Q: What does DFT (LDA) give for ZrN [P6₃/mmc] (remark: doubtful)?
A: The average Fermi velocity is 4.612 10⁵ m/s.

Q: What does RPBE give for TiCoCu2 [Pmmm]?
A: The average Fermi velocity is 3.240 10⁵ m/s, the spin polarisation of the electronic states near the Fermi level is -18.16 % and the maximum spin magnetic moment on a single atom is 0.694 Bohr magnetons.

Q: What does DFT (r2SCAN) give for alpha′-Ag₃In [Pm3̄m] (remark: doubtful)?
A: The average Fermi velocity is 13.01 10⁵ m/s.

Task: estimate the RPBE result for In₂Pb [Fm3̄m].
Answer: average Fermi velocity 7.508 10⁵ m/s

Task: estimate the DFT (r2SCAN) result for Ti2CrPt [Fm-3m] (on the lattice of Ti2MoPt).
Answer: average Fermi velocity 2.812 10⁵ m/s and maximum spin magnetic moment on a single atom 0.000 Bohr magnetons

Q: What does DFT (r2SCAN) give for AgSn [P6₃/mmc] (remark: doubtful)?
A: The average Fermi velocity is 11.28 10⁵ m/s.

Q: What does WC give for TaZrSi₂ [R3̄m] (+2% biaxial strain in the (0001) plane, other dimensions held) (remark: doubtful)?
A: The average Fermi velocity is 5.185 10⁵ m/s.

Q: What does DFT (LDA) give for ZrTiGe2 [R-3m] (-0.8% uniaxial strain along [0001]) (remark: doubtful)?
A: The average Fermi velocity is 3.755 10⁵ m/s.

Task: estimate the DFT (LDA) result for full-Heusler Co₂FeSi.
Answer: average Fermi velocity 2.078 10⁵ m/s, spin polarisation of the electronic states near the Fermi level -65.76 % and maximum spin magnetic moment on a single atom 2.471 Bohr magnetons
In the lab, it shows an ordered moment of 2.6 μB (L2_1 full Heusler, for Fe, 300 K, XMCD at L2).

Task: estimate the AM05 result for CuGaOTe [R3m] (at 2 GPa) (remark: doubtful).
Answer: average Fermi velocity 5.888 10⁵ m/s

Task: estimate the PBEsol+U result for CsCl-type LiAg [Pm3̄m] (remark: doubtful).
Answer: average Fermi velocity 9.902 10⁵ m/s

Task: estimate the DFT-PBE result for NiAs-type CrSb [P6₃/mmc] (remark: doubtful).
Answer: average Fermi velocity 4.411 10⁵ m/s

Task: estimate the RPBE result for ScNbH₂ [Pmmm] (+0.8% uniaxial strain along [100]) (remark: doubtful).
Answer: average Fermi velocity 3.154 10⁵ m/s

Q: What does TPSS give for B3 HfN (remark: doubtful)?
A: The average Fermi velocity is 7.524 10⁵ m/s.

Q: What does LAK give for ordered Hf₀.₅Zr₀.₅N [P6̄m2] (+1% uniaxial strain along [1-100], other dimensions held) (remark: doubtful)?
A: The average Fermi velocity is 4.604 10⁵ m/s.

Task: estimate the DFT-PBEsol result for NaZn₂ [P6/mmm] (at 16 GPa) (remark: doubtful).
Answer: average Fermi velocity 9.976 10⁵ m/s